At the r2SCAN meta-GGA level, LuPd2Sn (space group Fm-3m) shows an atomic volume of 18.6 Å3/atom. Measurements on it find a volume of 18.34 Å³/atom (diffraction).

According to MS2, TlMgBi (space group P4/nmm) has an enthalpy of formation of -0.15 eV atom⁻¹.

At the PET-OMat-S (machine-learned potential) level, ZnSe (at 1.5 GPa) shows an atomic volume of 23.0 Å3/atom. Experimentally, ZnSe (F-43m) at ambient pressure has a volume of 22.76 Å³/atom (diffraction).

According to DFT (PBEsol), zinc-blende AlP (space group F4̄3m) has a reciprocal of the direction-averaged inverse hole effective mass of 0.342 m_e, an isotropic shear modulus μ (Hill approximation) of 45.99 GPa, a Young's modulus (Voigt–Reuss–Hill average) of 117.3 GPa, an elastic tensor component C11 of 128.3 GPa and an elastic tensor component C12 of 66.17 GPa.

At the r2SCAN meta-GGA level, NiRu (space group P4/mmm) shows an in-plane ρλ product of 4.455 10⁻¹⁶ Ω m² and a ρλ along the c-axis of 4.543 10⁻¹⁶ Ω m².

At the DFT (PBEsol) level, B₂NP (space group I4̄2d) (+1.5% isotropic strain within the (110) plane) shows a bulk elastic modulus of 219 GPa.

At the DFT (PBE) level, AuCu3-type ScIn₃ (remark: doubtful) shows a ⟨vF⟩ of 6.518 10⁵ m/s.

According to r2SCAN meta-GGA, antifluorite Li₂Te has a computed band gap of 2.94 eV.

At the DFT (PBEsol) level, CdZnSe2 (space group P-4m2) (at 4 GPa) shows a lowest zone-centre optic mode frequency (negative when imaginary) of 41.99 cm^-1, a κl,avg (300 K) of 5.053 W/m-K, an in-plane (⊥ c) lattice thermal conductivity at 300 K of 5.284 W/m-K, a c-axis lattice thermal conductivity at 300 K of 4.590 W/m-K and an average lattice thermal conductivity of the isotopically pure crystal at 300 K of 5.148 W/m-K.

At the DFT (PBEsol) level, RhPt₃ (space group Pm3̄m) shows a density ρ of 19.52 g/cm^3, an average nearest-neighbor distance of 2.745 Å, a lattice constant a of 3.883 Å, an average distance between Pt and its 12 nearest neighbours of 2.745 Å and an average distance between Rh and its 12 nearest neighbours of 2.745 Å.

According to PBEsol+SOC, NaAu₂Sb (space group Fm3̄m) has a density of electronic states g(E) within roughly 0.2 eV on either side of the Fermi level of 0.332 states/eV per atom and a ⟨vF⟩ of 7.158 10⁵ m/s.

At the RPBE level, RuRhAl₂ (space group P4/mmm) shows an enthalpy of formation of -0.89 eV atom⁻¹.

At the r2SCAN meta-GGA level, Nb₂CN (space group P4/mmm) shows a computed band gap of 0.00 eV.

According to DFT-LDA, CuAg₂Sn (space group Fm3̄m) has an atomic volume of 16.4 Å3/atom.

According to r2SCAN meta-GGA, cubic Li3Bi (space group Fm-3m) has a density ρ of 5.116 g/cm^3, an average nearest-neighbor distance of 2.893 Å, a lattice constant a of 6.682 Å and a ⟨dNN⟩ (Bi site, 8-fold coordination) of 2.893 Å. Experiment gives it a density of 5.03 g/cm³ (cubic, X-ray) and a = 6.721 Å (cubic BiF3 type).

According to DFT (PBE), ScAuGe (space group P6₃mc) (-0.5% isotropic strain within the (0001) plane) has an atomic volume of 18.9 Å3/atom. When unstrained ScAuGe (P63mc) is measured, the volume is 18.34 Å³/atom (diffraction).